Computed values

NiAs-type NiSe, +1% biaxial strain in the (11-20) plane / DFT-LDA / mean atomic volume 14.4 Å^3/atom; vs expt.: unstrained NiSe (P63/mmc): volume 15.55 Å³/atom (diffraction)
Cs2Ag2TiS4 (P42/mcm) / DFT-LDA / mean atomic volume 25.5 Å^3/atom; vs expt.: volume 27.35 Å³/atom (153 K, diffraction)
tetragonal In3LuMgTl3 (P-4m2, #115) / GGA-PBE / mean atomic volume 26.4 Å^3/atom
orthorhombic O9Pb3TiZr2 (Cmmm, #65), at 6 GPa / r²SCAN+rVV10 / mean atomic volume 13.1 Å^3/atom
monoclinic BiScSe8Ta2 (P2, #3) / PBE+D3(BJ) / mean atomic volume 24.4 Å^3/atom
CdZn4S5 (P3m1), +1% biaxial strain in the (0001) plane / Stillinger-Weber (force field) / mean atomic volume 20.9 Å^3/atom
rhombohedral C5Ti3VW (R3m, #160) / GGA-PBEsol / mean atomic volume 9.7 Å^3/atom
trigonal GaIn3Se2Te2 (P3m1, #156), -2.4% biaxial strain in the (0001) plane / PBE+D3(BJ) / mean atomic volume 30.0 Å^3/atom
hexagonal Mn2Ti (P63/mmc, #194), -1% biaxial strain in the (0001) plane / PET-OMat-S (machine-learned potential) / mean atomic volume 12.5 Å^3/atom; vs expt.: unstrained Mn2Ti (P63/mmc): volume 13.27 Å³/atom (diffraction)
hexagonal CoLi6Pb2 (P-62m, #189) / GGA-PBEsol / mean atomic volume 18.0 Å^3/atom
TiSnSe4 (P3m1) / PBE+D3(BJ) / mean atomic volume 23.5 Å^3/atom
VWC2 (Pmm2) / GGA-PBEsol / mean atomic volume 9.7 Å^3/atom